First-principles data

Formula  Space group  System  lab value  Method  Remark  Energy of formation [eV/atom]
Pt2Mg3  P6_3/mmc  -  -  PET-OMAD-S (machine-learned potential)  -  -0.5
WNbSi4  Cmme  -  -  PET-OMAD-S (machine-learned potential)  -  -0.5
hafnium orthosilicate  Cmmm  -  HfSiO4 (I41/amd): formation enthalpy -2050 kJ/mol (powder, 298 K, drop solution calorimetry)  PBEsol  -  -3.0
Ag2Bi2Se3S  Imm2  -  -  PBE  -  -0.2
TaNbP2  Pmmn  -  -  SevenNet-l3i5 (machine-learned potential)  -  -0.7
Pt2Al3  P-3m1  -  formation enthalpy -475 kJ/mol (quoted from the de Boer and Pretorius compilations)  r2SCAN  -  -1.1
W2SeTe3  Imm2  ordered Imm2 structure with 29% unlike-atom pairs  -  LDA  -  -0.1
Nb2ZrPdSi4  Pm  -  -  PET-OMat-S (machine-learned potential)  -  -0.5
BaCuSnSe4  I4mm  -  -  SevenNet-l3i5 (machine-learned potential)  -  -0.5
Ag3Zn3Sn2  Pmm2  -  -  PBE  -  0.1
YMg2  Fd-3m  -  YMg2 (P63/mmc): formation enthalpy -36.01 kJ/mol, or -0.1244 eV/atom (calorimetry)  MACE-MPA-0 (machine-learned potential)  -  -0.1
AuAgSn2  Pmma  -  -  r2SCAN  doubtful: it includes the strain energy of another functional's geometry  0.0
TaVS5  I4mm  -  -  PBEsol  -  -0.4
KBiTi2O6  Pmm2  -  -  LDA  -  -2.8
TaNbN2  P3m1  -  -  PBE  -  -0.8
Li10Ca3Fe2  P6_3/mmc  -  -  PBE  -  0.2
bismuth tantalate  Cmmm  -  -  PBEsol  doubtful: it includes the strain energy of another functional's geometry  -2.2
Ge2SbGaS5  P3m1  -  -  LDA  doubtful: it includes the strain energy of another functional's geometry  -0.4
Mg5Zn2S7  Immm  -  -  rSCAN  doubtful: it includes the strain energy of another functional's geometry  -1.4
WSeTe  P-6m2  -  -  PBE  doubtful: it includes the strain energy of another functional's geometry  -0.3
Cd4Zn4S7Se  P3m1  -  -  r²SCAN+D3(BJ)  -  -0.9
Al2GaP2As  P3m1  -  -  PBE+D3(BJ)  -  -0.5
Sn4S5Se3  Cm  -  -  PBE+D3(BJ)  -  -0.5
Sn2CGe  P-4m2  -  -  PET-OMAD-S (machine-learned potential)  -  0.6
Ba2TiPbO6  Fm-3m  -  -  PBEsol  -  -2.5
Sr2PbTiO6  I4/m  -  -  PBEsol  -  -2.5
Ni6Si2Ge  P-6  -  -  PBEsol  -  -0.5
cubic perovskite barium tin oxide  -  -  -  PBE  -  -2.2
PtCuAl2  Cm  -  -  SevenNet-0 (machine-learned potential)  -  -0.6
BaSrTi2O6  Cm  -  -  LAK  doubtful: it includes the strain energy of another functional's geometry  -3.5
BNbC2  P3m1  -  -  PBE  -  0.6
IrRhCo2  Cm  -  -  TPSS  doubtful: it includes the strain energy of another functional's geometry  0.1